Computed values

DFT (PBEsol) run on MnFeZrGe₂ (I-4m2), under 1.5 GPa finished: density of states within about 0.2 eV of the Fermi energy = 0.649 states/eV per atom, spin polarization P close to the Fermi level = -31.27 %, highest spin magnetic moment among all atomic sites = 2.234 μ_B
AM05 run on Al (Im-3m), at 5 GPa finished: density of states within about 0.2 eV of the Fermi energy = 0.397 states/eV per atom, Fermi velocity averaged over the Fermi surface = 15.91 10⁵ m/s
r2SCAN meta-GGA run on ordered Mg₀.₂₅Cd₀.₅Hg₀.₂₅S (I-42m), under uniaxial strain of -0.8% in the [100] direction finished: theoretical band gap = 1.62 eV
r2SCAN+D3(BJ) run on C₄H₄Cl₂HgN₂O (P2₁/c) finished: atomic volume = 13.1 A^3/atom [experiment: volume 13.60 Å³/atom (295 K, diffraction)]
vdW-DF2 run on W₃TaS₂Se₄Te₂ (P3m1) finished: density of states within about 0.4 eV of the Fermi energy = 0.214 states/eV per atom
r2SCAN+D3(BJ) run on titanium(IV) selenide (R-3m) finished: density of states within about 0.2 eV of the Fermi energy = 0.220 states/eV per atom, Fermi velocity averaged over the Fermi surface = 3.570 10⁵ m/s, shear modulus (VRH average) = 18.24 GPa, VRH Young's modulus = 46.92 GPa, C11 = 115.1 GPa, C12 = 26.25 GPa
r2SCAN meta-GGA run on PtCu5Al6 (Cmmm) finished: theoretical band gap = 0.00 eV
r2SCAN meta-GGA run on ordered Ba₀.₅Sr₀.₅Si₂ (P6/mmm) finished: crystal density = 3.917 g/cc, mean nearest-neighbour distance = 2.713 Å, cell length a = 4.103 Å, c-axis length = 19.62 Å, mean bond length between the Sr site and its 12 nearest neighbours = 3.333 Å
DFT-LDA run on CsPb₂F₅ (I4/mmm) (remark: without LO-TO splitting) finished: ω_max(Γ) = 342 cm⁻¹
r2SCAN meta-GGA run on Hf₂Zr₂Pt₃Au (Fmm2) finished: cell length a = 7.034 Å, b-axis lattice constant = 7.047 Å, c-axis length = 12.29 Å, crystal density = 14.41 g/cc, mean nearest-neighbour distance = 2.755 Å
PET-MAD-S 1.6 (machine-learned potential) run on SrCuZnAs2 (I-4m2) finished: C44 = 19.22 GPa, isotropic Poisson ratio (VRH) = 0.347, isotropic aggregate V_P = 3.838 km s⁻¹, S-wave velocity of the polycrystalline material = 1.859 km s⁻¹, θ_D^el = 227.3 K
r2SCAN meta-GGA run on Na₃Ag₃As₂ (R-3m), lattice parameters set to Na₃Ag₃Sb₂ values finished: photon energy at which the absorption coefficient reaches 10 μm⁻¹ = 1.592 eV, reflectivity at 589 nm = 40.34 %, optical constant n at 589 nm = 3.751, extinction coefficient k at 589 nm = 1.606, optical constant n at 193 nm = 0.958, extinction coefficient k at 193 nm = 1.505
DFT (PBEsol) run on Al₂Ti₂O₇ (C2/m) finished: m_e* = 1.59 m_0
DFT-LDA run on UCoP₂ (I4/mmm) (remark: doubtful) finished: atomic volume = 14.6 A^3/atom
Stillinger-Weber (force field) run on Zn₂HgS₂Te (Imm2) finished: compression modulus = 78 GPa
DFT (PBEsol) run on CoZn (Pmmn) finished: atomic volume = 11.7 A^3/atom
MACE-MPA-0 (machine-learned potential) run on Hg3Zn3SSe5 (P3m1), +1.2% biaxial strain in the (0001) plane finished: E_strained − E_unstrained = 2.030 meV/atom, mean biaxial stress (tension positive) = 1.008 GPa
DFT (PBEsol) run on CuNb (Pm-3m), lattice parameters set to CuHf values finished: compression modulus = 117 GPa
DD-PBE0 run on SbO₂IF₈ (P2₁/c), under 8 GPa finished: theoretical minimum direct band gap = 6.926 eV
TPSS run on La3Sb2Te (P-3m1) finished: theoretical band gap = 0.00 eV
DFT (PBEsol) run on In3GaP4 (R-3m), at 3 GPa (remark: doubtful) finished: density of states within about 0.2 eV of the Fermi energy = 0.459 states/eV per atom
HSE06 hybrid DFT run on calcium orthosilicate (I4/mmm), under 16 GPa finished: cell length a = 3.471 Å, c-axis length = 11.39 Å, crystal density = 4.168 g/cc, mean nearest-neighbour distance = 1.892 Å [experiment: Ca2SiO4 (I4/mmm) at ambient pressure: a = 3.564, c = 11.66 Å (powder); Ca2SiO4 (β, P21/c) at ambient pressure: density 3.28 g/cm³ (293 K)]
PBEsol+DMFT run on WVO₄ (I4₁md), under uniaxial strain of -1.5% in the [100] direction finished: long-time d-shell moment in the paramagnet (maximum over sites) = 0.557 μ_B, largest instantaneous d-shell magnetic moment = 1.660 μ_B, effective mass enhancement = 1.430
r2SCAN meta-GGA run on InAl₂As₃ (Cc) finished: atomic volume = 24.5 A^3/atom
DFT (PBEsol) run on ordered Hg₀.₅Zn₀.₅Te (P3m1) finished: reflectivity at 589 nm = 35.75 %, optical constant n at 589 nm = 3.835, extinction coefficient k at 589 nm = 0.706, optical constant n at 193 nm = 1.261, extinction coefficient k at 193 nm = 2.155
DFT (PBEsol) run on Heusler NbCo₂Al (Fm-3m) finished: formation energy from the elements = -0.41 eV/atom
rVV10 run on silicon monophosphide (R3m) finished: atomic volume = 21.0 A^3/atom [experiment: SiP (Cmc21): volume 20.64 Å³/atom (293 K, diffraction)]
OFR2 run on CsNa₂As (Fm-3m) finished: atomic volume = 27.6 A^3/atom
HSE06+D3(BJ) run on C₁₀H₆Cl₂AuI₄N₂ (P-1) finished: density of states within about 0.4 eV of the Fermi energy = 0.112 states/eV per atom
r2SCAN meta-GGA run on NbCd₃ (Pm-3m) finished: density of states within about 0.2 eV of the Fermi energy = 0.418 states/eV per atom, Fermi velocity averaged over the Fermi surface = 4.882 10⁵ m/s, shear modulus (VRH average) = 52.36 GPa, VRH Young's modulus = 134.7 GPa, C11 = 153.5 GPa, C12 = 81.06 GPa
DFT (PBEsol) run on Rb2O (Pnma) finished: shear modulus (VRH average) = 9.41 GPa, VRH Young's modulus = 24.57 GPa, isotropic Poisson ratio (VRH) = 0.306, isotropic aggregate V_P = 2.765 km s⁻¹, S-wave velocity of the polycrystalline material = 1.461 km s⁻¹
vdW-DF2 run on ZrIr2Si (Cmcm) (remark: doubtful: it includes the strain energy of another functional's geometry) finished: formation energy from the elements = -0.73 eV/atom